DFT-r2SCAN predicts that the (111) surface of fluorite-type CoSi2 (Fm-3m) (18.4 Å film) has a WF of 5.3 eV. In the lab, CoSi2 (Fm-3m) shows a work function of 4.77 eV (photoemission in ultrahigh vacuum).

WC predicts that GaAs(110) surface (slab thickness = 10.1 Å) has an ionization energy of 4.9 eV. Experimentally, the (110) surface of GaAs (F-43m) has an ionisation energy of 5.5 eV (zinc blende, single crystal, (110) face, cleaved in UHV).

PET-OMat-S+D3(BJ) (machine-learned potential) gives ZnGeN$_2$(11-20) surface (#160) (slab thickness = 6.4 Å) a specific surface energy of 1.5 J/m².

RPBE gives monoclinic ZrO$_2$(001) surface (slab thickness = 10.4 Å) an ionization energy of 6.9 eV.

DFT-PBEsol predicts that hexagonal NiSe has a cell length a of 3.651 Å and a c of 5.106 Å. In experiments on it, a = 3.661, c = 5.356 Å (NiAs type, 293 K, X-ray powder diffraction).

DFT-r2SCAN predicts that InAlAsSb(11-20) surface (#156) (slab thickness = 13.0 Å) has a specific surface energy of 0.5 J/m².

LAK predicts that Zr3Ta4C7 (C2/m) has an electronic density of states near the Fermi level (within about 0.4 eV) of 0.260 states/eV per atom.

Stillinger-Weber (force field) gives Cd$_8$TeS$_3$Se$_4$ (#160) a Θ$_D$ (elastic) of 267.4 K.

HSE06@PBE predicts that the (11-20) surface of In3P2As (P3m1) (6.3 Å film) has an ionization energy of 5.5 eV.

DFT-PBEsol predicts that MgPbCSe(11-20) surface (#160) (slab thickness = 5.9 Å) (remark: doubtful: the cells may differ in a second way, such as a distortion that only some of them made, so their differences needn't come from the stated change) has a CBM depth below vacuum of 3.9 eV.

DFT-PBEsol gives TaNb$_2$N$_3$(10-10) surface (#155) (slab thickness = 5.9 Å) a mean nearest-neighbor separation of 2.100 Å, a separation of the film's two opposite outermost atomic planes of 4.214 Å and a shortest interatomic distance d$_{min}$ of 2.033 Å.

DFT-PBEsol gives Fe2P-type Pd$_2$Si(10-10) surface (slab thickness = 22.4 Å) an electronic density of states near the Fermi level (within about 0.2 eV) of 0.240 states/eV per atom.

DFT-PBEsol gives a neutral N interstitial in La2Pt3AuSi4 (C2) (30-atom cell) a maximum host-atom displacement of 0.205 Å.

DFT-PBE gives B2 TiFe an electronic density of states near the Fermi level (within about 0.4 eV) of 0.405 states/eV per atom.

rev-vdW-DF2 gives a Sn atom occupying a Hf lattice site (site 2 of 2) in Hf$_2$ZrTaSe$_8$ (#10) (substitution level 1/4) an electronic density of states near the Fermi level (within about 0.4 eV) of 0.277 states/eV per atom.

DFT-PBEsol predicts that Ni$_2$GeSi(010) surface (#11) (slab thickness = 5.1 Å) has a calculated band gap E$_g$ of 0.0 eV.